With rev-vdW-DF2, we obtain for Ti2CF2 (R-3m) a volume per atom of 11 Å³/atom.

Calculations on Pt2Ir2OsNi3 (P4/mmm) with DFT-r2SCAN yield a volume per atom of 13 Å³/atom.

With r2SCAN+rVV10, we obtain for KY2CuS4 (Cmcm) a volume per atom of 22 Å³/atom. Experiment gives it a volume of 22.50 Å³/atom (diffraction).

Calculations on GaSbO4 (I41md) with r2SCAN+rVV10 yield a volume per atom of 11 Å³/atom.

Calculations on Sn3Nb (Cmce) with r2SCAN+rVV10 yield a volume per atom of 26 Å³/atom.

Calculations on CaSnS3 (R-3) with DFT-PBEsol yield a volume per atom of 24 Å³/atom.

Calculations on PdKTe (P4/nmm) with r2SCAN+rVV10 yield a volume per atom of 28 Å³/atom.

With DFT-r2SCAN, we obtain for AcGdLa2O6 (Pm) a volume per atom of 16 Å³/atom.

With DFT-r2SCAN, we obtain for NaGe3P3 (Pmc21) a volume per atom of 23 Å³/atom. In experiments on it, the volume is 22.51 Å³/atom (93 K, diffraction).

With r2SCAN+rVV10, we obtain for Hf2AsTe2 (R3m) a volume per atom of 26 Å³/atom.

With DFT-PBEsol, we obtain for Ba2IrPt2 (Cmce) a volume per atom of 24 Å³/atom.

Calculations on ZnBa2Ge2OSe2S4 (P-421m) with DFT-r2SCAN yield a volume per atom of 26 Å³/atom.